Calculated properties

Formula & Symmetry & System & Functional & V/N [Å^3/atom] & expt. \\
\hline
SnGe$_2$SiO$_8$ & Cmm2, No. 35 & - & DFT-r2SCAN & 9.6 & - \\
cadmium chromium telluride CdCrTe$_2$ & R3m, No. 160 & - & PET-OMat-S (machine-learned potential) & 33.2 & - \\
GeSi$_3$C$_4$ & Pmm2, No. 25 & P = 4 GPa & DFT (LDA) & 10.6 & - \\
Ra$_2$SrP$_2$O$_8$ & R-3m, No. 166 & - & DFT-PBEsol & 14.7 & - \\
lanthanum yttrium titanium oxide LaYTi$_2$O$_6$ & R32, No. 155 & P = 8 GPa & MACE-MPA-0 (machine-learned potential) & 11.7 & - \\
BPO$_4$ & P2$_1$, No. 4 & P = 15 GPa & DFT-PBE & 9.3 & BPO4 (P3121) at ambient pressure: volume = 9.48 Å³/atom (diffraction) \\
Si3Ge2Sn & P3m1 & - & GFN1-xTB (tight binding) & 24.3 & - \\
nickel molybdenum phosphide NiMoP$_2$ & P6$_3$/mmc, No. 194 & +2.4% uniaxial deformation along [0001] & DFT-r2SCAN & 13.5 & - \\
Al$_3$B$_3$N$_4$Sb$_2$ & Cm, No. 8 & - & PET-OMAD-S (machine-learned potential) & 13.7 & - \\
Ru4C & Pm-3m & - & PET-OMat-S (machine-learned potential) & 12.8 & - \\
Eu3GaAl2Si3 & P63/mmc & - & PBE+U & 23.7 & - \\
cubic PbZrO$_3$ & Pm-3m, No. 221 & - & DFT-PBEsol & 14.1 & PbZrO3 (Pbam): volume = 14.27 Å³/atom (100 K, diffraction) \\